Calculated properties

HSE06 gives the Hf5CN4(1 1 0) surface in C2/m (9.1 Å film) a work function of 3.42 eV.
PBEsol gives the MoTa3(0 1 0) surface in Immm (4.6 Å film) a work function of 4.65 eV.
PBEsol predicts that the Al12Si(0 0 1) surface in Im-3 (11.4 Å film) has a work function of 4.08 eV.
PBEsol gives the (10-11) surface of Zr5C4 in R-3m (11.5 Å film) a work function of 3.33 eV.
r2SCAN gives the AuPd2Y3Mg3(10-10) surface in P-62m (19.3 Å film) a work function of 3.16 eV.
r2SCAN gives the VTiZr2N4(11-20) surface in R3m (4.6 Å film) a work function of 3.03 eV.
HSE06 gives the Ni3Cs2S4(1 1 0) surface in Fmmm (10.1 Å film) (remark: doubtful: the run may have ended in a false, metastable or unconverged electronic or spin state) a work function of 3.47 eV.
optPBE-vdW gives a (10-11) surface slab of Sn4Cu2Ag (about 7 Å thick (on the ordered crystal's own axes), with Bi for the outermost Sn) a work function of 4.34 eV.
vdW-DF3-opt2 predicts that the (11-20) surface of Ta2NbWC2 in P3m1 (9.3 Å film) has a work function of 4.02 eV.
r2SCAN gives the Sn3AuNi(0 0 1) surface in P21/c (8.4 Å film) a work function of 4.34 eV.
PBEsol gives the AgNiSe3(0 1 0) surface in C2/m (17.3 Å film) a work function of 5.10 eV.
HISS predicts that the Cu2Ni3Co(11-20) surface in P3m1 (6.2 Å film) has a work function of 4.21 eV.
HISS gives the (11-20) surface of Ir2CoPt in R3m (6.7 Å film) (remark: doubtful) a work function of 4.61 eV.
LDA predicts that the Au2Sb(0001) surface in P63/mmc (4.3 Å film) has a work function of 4.35 eV.
BLYP predicts that the TiWHf2O8(1 0 0) surface in Imm2 (10.0 Å film) has a work function of 4.25 eV.
r2SCAN gives the Ni3Co(1 1 0) surface in P4/mmm (5.2 Å film) a work function of 4.83 eV.
PBEsol gives the ScSrAs(1 0 0) surface in P4/nmm (6.4 Å film) a work function of 3.12 eV.
PBEsol predicts that the Bi2RhCa(1 0 1) surface in P4/nmm (8.2 Å film) has a work function of 4.03 eV.
HSE06 gives the (10-10) surface of Hf3Ir2RhAl3 in P-62m (18.6 Å film) a work function of 4.18 eV.
r2SCAN+SOC gives the InBaAs(1 0 0) surface in Pnma (7.8 Å film) a work function of 3.34 eV.
PBEsol gives the Ir2ErSi2(1 0 0) surface in I4/mmm (4.0 Å film) a work function of 4.47 eV.
MS0 gives the (001) surface of tetragonal YC2 in I4/mmm (6.1 Å film) a work function of 4.08 eV.
r2SCAN predicts that a (0001) surface slab of AuPt2 (about 14 Å thick ({111} on the underlying cubic axes), with Ni for the outermost Pt) (remark: doubtful: the cell isn't fully relaxed) has a work function of 4.41 eV.
PBEsol gives the Cu2Pd5Ti(1 0 0) surface in I4/mmm (5.9 Å film) a work function of 4.87 eV.
r2SCAN predicts that the In2Mg4N(1 1 0) surface in I41/amd (6.2 Å film) has a work function of 3.81 eV.
r2SCAN+SOC gives the Zn2WTi5(1 0 0) surface in I4/mmm (11.3 Å film) a work function of 4.35 eV.
HSE06 gives a (1 0 0)-oriented surface of iron monoboride (FeB) in Cmcm (4.2 Å film) (remark: doubtful) a work function of 4.34 eV. Experimentally, FeB (Pnma) has a work function of 3.6 eV.
PBEsol gives the tetragonal iron disilicide(1 0 1) surface (9.5 Å film) a work function of 4.62 eV. When FeSi2 (Cmce) is measured, the work function is 4.7 eV (film, ultraviolet photoelectron spectroscopy).
r2SCAN gives the (11-20) surface of Ru3Ir2Ni in P3m1 (4.0 Å film) a work function of 4.58 eV.
PBEsol predicts that S-site As in a sheet of niobium disulphide (NbS2) (1 in 24) has a work function of 5.39 eV.
HSE06 gives the (110) surface of Hf5CoZn4 in P4/mmm (4.6 Å film) a work function of 4.18 eV.
r2SCAN gives the Sc2TeSe(11-20) surface in P63/mmc (7.8 Å film) a work function of 3.38 eV.